Benchmark for Mg5Pt10Si16 (F-43m)

Volume: calculated: r2SCAN 16.16 Å³/atom | measured: 16.01 Å³/atom (diffraction)